Calculated properties

## BeO [I41md]
DFT (r2SCAN) results
volume: 8.7 Å³/atom
measured: BeO (P63mc): volume = 6.90 Å³/atom (diffraction)

## silver rhodium hafnium oxide (Ag3RhHfO5) [Cmcm, no. 63]
DFT (r2SCAN) results
computed band gap: 0.00 eV

## C2LiN4Ti [R-3m, no. 166]
DFT (r2SCAN) results
formation energy: -0.61 eV/atom

## lead scandium selenide (PbSc2Se4) [Pnma, no. 62]
r2SCAN+rVV10 results
net magnetic moment: 0.00 μB/atom

## intermetallic ZrIr4Zn [P4/mmm, no. 123]
DFT (r2SCAN) results
net magnetic moment: 0.00 μB/atom

## intermetallic Fe3Pt [Pm-3n, no. 223]
DFT (r2SCAN) results
net magnetic moment: 2.33 μB/atom
measured: Fe3Pt (Cu3Au (L1_2) type, ordered, Pm-3m): saturation moment per atom = 2.2 μB (extrapolated to 0 K, magnetization)

## barium cobalt niobium nitride (BaCo2NbN3) [P21/c, no. 14]
DFT (r2SCAN) results
largest atomic moment: 1.44 μB
magnetisation: 0.00 T
size of the spin polarisation at Fermi level: 0.00 %
lead of parallel spins over the best other order: -24 meV per magnetic atom

## copper mercury ruthenium selenide (Cu2HgRuSe4) [I-42m, no. 121]
r2SCAN+rVV10 results
density: 6.94 g/cm³
energy above competing phases: 196 meV/atom
cohesive energy: 3.44 eV/atom
states at Fermi level: 0.11 per eV per atom

## Rb2PdSe2 [Immm]
r2SCAN+rVV10 results
net magnetic moment: 0.00 μB/atom

## manganese tungsten oxide (Mn6WO12) [R-3, no. 148]
hybrid DFT (HSE06) results
computed band gap: 2.27 eV

## thulium iron vanadium oxide (Tm4FeVO10) [P1, no. 1]
r2SCAN+U results
density: 8.11 g/cm³
energy above competing phases: 60 meV/atom

## B2C2Mo3Zr [Amm2, no. 38]
DFT (r2SCAN) results
bulk modulus: 290 GPa

## tantalum cobalt germanide (Ta2Co3Ge) [P63/mmc, no. 194]
DFT (r2SCAN) results
density: 13.07 g/cm³
energy above competing phases: 77 meV/atom
cohesive energy: 5.89 eV/atom
states at Fermi level: 0.89 per eV per atom

## cobalt germanide (Co7Ge) [Pm-3, no. 200]
DFT (r2SCAN) results
largest atomic moment: 2.03 μB
magnetisation: 1.62 T
size of the spin polarisation at Fermi level: 77 %
lead of parallel spins over the best other order: 110 meV per magnetic atom

## gallium ruthenium oxide (GaRuO4) [P-421m, no. 113]
hybrid DFT (HSE06) results
computed least direct gap: 1.65 eV
density: 6.34 g/cm³
energy above competing phases: 62 meV/atom

## copper scandium chromium sulfide (CuScCr4S8) [F-43m, no. 216], (110) facet
DFT (r2SCAN) results
surface energy: 0.83 J/m2

## (001)-oriented intermetallic CuAuGa2Al2 surface [P4mm, no. 99]
DFT (r2SCAN) results
surface energy: 1.28 J/m2

## barium gold antimonide (Ba5AuSb3) [P63/mcm, no. 193]
DFT (r2SCAN) results
net magnetic moment: 0.00 μB/atom

## F5Fe2KO [P4/mmm, no. 123]
r2SCAN+U results
volume: 13.5 Å³/atom

## strontium nickel zinc antimonide (Sr3NiZn2Sb4) [P-1, no. 2]
DFT (r2SCAN) results
density: 5.56 g/cm³
energy above competing phases: 77 meV/atom
cohesive energy: 3.07 eV/atom
states at Fermi level: 0.20 per eV per atom

## yttrium zirconate [P-1, no. 2]
AFQMC on cohesion (against r2SCAN) results
correction by AFQMC to the cohesive energy: 0.07 eV per atom

## La2VO5 [P-1]
r2SCAN+U results
volume: 15.4 Å³/atom

## S4Sc2Zn thiospinel
DFT (r2SCAN) results
shear modulus: 37 GPa
Young's modulus: 97 GPa

## BS3SeV [C2/m, no. 12]
r2SCAN+rVV10 results
density: 3.48 g/cm³
energy above competing phases: 30 meV/atom
cohesive energy: 4.55 eV/atom
states at Fermi level: 0.17 per eV per atom